Computed values

Au4InSb in F-43m by DFT (PBE) => formation enthalpy -0.01 eV per atom
CuAu-ordered GaAlN2 in P-4m2, -1.5% biaxial strain in the (110) plane by HSE06@PBE => theoretical Eg^dir 4.026 eV
GdLaO3 in P3m1 by SevenNet-0 (machine-learned potential) => elastic constant C44 52.96 GPa, VRH Poisson's ratio 0.387, longitudinal wave speed cL in a polycrystal 4.597 km/s, vt (polycrystal) 1.975 km/s, Debye temperature derived from elastic moduli 266.2 K
HfZrN2 in P-6m2 by PET-OMat-S (machine-learned potential) => formation enthalpy -1.77 eV per atom
CaZn2PAs in P3m1 by DFT (r2SCAN) => theoretical band gap 0.98 eV
BiSb3Te6 in R3m, +3% biaxial strain in the (010) plane by PBE+D3(BJ) => unit cell dimension c 61.64 Å, mass density 6.677 g/cm^3, nearest-neighbor distance averaged over all atoms 3.053 Å, shortest Bi–X distance (X in the first shell) 3.062 Å, longest Bi bond length in the first coordination shell 3.278 Å
TiFe3O6 in R3, +1% biaxial strain in the (0001) plane by SevenNet-0 (machine-learned potential) => strain energy Es 1.681 meV/atom, mean in-plane stress (negative in compression) 2.536 GPa
delta-molybdenum mononitride in P6_3mc by DFT (PBEsol) => atomic volume 9.8 Å³/atom [experiment: volume 10.01 Å³/atom (diffraction)]
MnFePtPd in P4mm by DFT (PBE) (remark: not the ground state; doubtful: it includes the strain energy of another functional's geometry) => formation enthalpy 0.05 eV per atom
In4CN3 in Pm-3m by DFT (PBEsol) => formation enthalpy 0.49 eV per atom
Hf4CN3 in I4/mmm, at 4 GPa by DFT (r2SCAN) => atomic volume 11.6 Å³/atom
Mg4Sb2O in I4/mmm by SevenNet-l3i5 (machine-learned potential) => atomic volume 19.5 Å³/atom
NaCoNiF6 in P4_2nm by PBE+U => magnetic moment per atom 0.22 Bohr magnetons per atom
HfZrO4 in I41/a by HSE06@PBE => theoretical band gap 6.29 eV
Ge7C in C2/m by DFT (LDA) => average DOS within approximately ±0.4 eV of the Fermi level 0.094 states/eV per atom
VO (vanadium monoxide) in I4/mmm, +1.8% shear strain between [110] and [001] by DFT (PBE) => magnetic moment per atom 0.00 Bohr magnetons per atom
wurtzite zinc selenide by GW (G0W0 from PBE) => theoretical Eg^dir 2.448 eV [experiment: band gap 2.79 eV (wurtzite, 300 K, direct, light polarized normal to c, photoconductivity)]
Cu4In3Sn in Pmm2 by DFT (PBEsol) => atomic volume 17.6 Å³/atom
Fe6AuSn4 in R-3m by WC => average DOS within approximately ±0.4 eV of the Fermi level 0.661 states/eV per atom, spin polarisation in the vicinity of the Fermi level -29.60 %, largest atomic spin magnetic moment 2.129 μB
rock-salt HfC in Fm-3m, at 15 GPa by DFT (PBEsol) => lattice parameter along the a axis 4.525 Å, mass density 13.66 g/cm^3, nearest-neighbor distance averaged over all atoms 2.262 Å, shortest C–X distance (X in the first shell) 2.262 Å, longest C bond length in the first coordination shell 2.262 Å, dilatation ΔV/V -5.154 % [experiment: HfC (NaCl type, Fm-3m) at ambient pressure: a = 4.643 Å; HfC (fcc, Fm-3m) at ambient pressure: density 12.3 g/cm³]
MoReSe4 in P-6m2 by DFT (PBEsol) => average DOS within approximately ±0.2 eV of the Fermi level 0.592 states/eV per atom
wurtzite magnesium sulfide by PET-OMat-S (machine-learned potential) => atomic volume 23.1 Å³/atom [experiment: MgS (Fm-3m): volume 17.61 Å³/atom (diffraction)]
BaYbPCl in R3m by DFT (PBE) => mass density 5.161 g/cm^3, nearest-neighbor distance averaged over all atoms 3.000 Å, lattice parameter along the a axis 4.400 Å, unit cell dimension c 21.69 Å, mean distance between the chlorine site and the 6 closest atoms 3.260 Å
Pb3Zn2S3Se2 in R3m, on the lattice of Cd3Zn2S3Se2 by DFT (LDA) (remark: doubtful: a control may not isolate what it is meant to, or may not be quite as described) => average electron effective mass 0.61 mₑ